First-principles data

Formula & Symmetry & Case & Functional & Remark & Valence band maximum below the vacuum level [eV] & experiment \\
\hline
TlAlPAs (11-20) surface & P3m1, #156 & 6.2 Å thick & optB86b-vdW & - & 5.3 & - \\
rock-salt calcium monoselenide (1 1 0) surface & Fm-3m, #225 & 8.3 Å thick & DFT-PBEsol & - & 4.5 & - \\
hafnium(IV) oxide (1 0 0) surface & P42/nmc, #137 & 7.2 Å thick & DFT-PBE & - & 5.9 & - \\
CdHgSTe & R3m & (11-20) surface, 6.7 Å film & DFT-r2SCAN & - & 5.6 & - \\
ordered W0.5Mo0.5Se2 & Pmmn, #59 & isolated sheet, 1-layer & rev-vdW-DF2 & - & 5.4 & - \\
InAlN2 & I-42d & (110) surface, 6.6 Å film & DFT-PBEsol & - & 5.3 & - \\
rock-salt ScN & Fm-3m & (110) surface, 9.6 Å film & DFT-r2SCAN & - & 3.5 & - \\
AlGaO3 & R3c & (11-20) surface, 9.8 Å film & DFT-PBEsol & - & 7.1 & - \\
NbVO5 (0 1 0) surface & Cm, #8 & 5.5 Å thick & r2SCAN+D3(BJ)-ATM & - & 6.9 & - \\
tungsten(IV) selenide & - & isolated sheet & r2SCAN+D3(BJ)-ATM & - & 5.3 & - \\
ordered GeS0.5Se0.5 & Pmc21, #26 & isolated sheet, 4-layer & vdW-DF & doubtful & 4.3 & GeS0.5Se0.5 (alloy, Pnma): ionisation energy 5.6 eV (XPS) \\
GeBi2Te4 & R-3m, #166 & isolated sheet, 2-layer & r2SCAN+rVV10 & - & 5.0 & - \\
ordered In0.5Ga0.5P0.5Sb0.5 (11-20) surface & R3m, #160 & 8.4 Å thick & RPBE & - & 4.7 & - \\
ordered SnS0.5Se1.5 & Pc, #7 & isolated sheet, 1-layer & r2SCAN+D3(BJ) & doubtful & 6.4 & - \\
As4S3Se3 & - & sheet & DFT (LDA) & doubtful & 5.5 & - \\
digallium pentatelluride (1 0 0) surface & I4/m, #87 & 7.9 Å thick & r2SCAN+D3(BJ) & - & 5.6 & - \\
Ga2TeS & - & sheet & HSE06@PBE & doubtful & 5.9 & - \\
ordered Hf0.5Zr0.5O2 (0 1 0) surface & P21/m, #11 & 3.6 Å thick & DFT-PBE & - & 6.2 & - \\
aluminium antimonide (1 1 0) surface & - & 19.8 Å thick & DFT-r2SCAN & - & 5.1 & ionisation energy 5.22 eV (single crystal, (110) face, 2e+17 carriers per cm³, 300 K, p-type, photoemission threshold) \\
titanium(IV) oxide(B) & - & (1 0 0) surface plane, 5.9 Å thick & DFT-PBE & - & 7.9 & TiO2 (phase not stated): ionisation energy 7.3 eV \\
ordered Mg0.6Zn0.4O (0 1 0) surface & Immm, #71 & 8.6 Å thick & DFT-HSE06 & - & 6.1 & - \\
ordered BiSbSe1.5Te1.5 & Pm, #6 & isolated sheet, 2-layer & r2SCAN+D4 & doubtful & 5.6 & - \\
Cu2InScO4 (11-20) surface & P-3m1, #164 & 8.1 Å thick & DFT-HSE06 & - & 4.9 & - \\
CaH2 & Fm-3m & (110) surface, 22.8 Å film & DFT-r2SCAN & - & 2.8 & - \\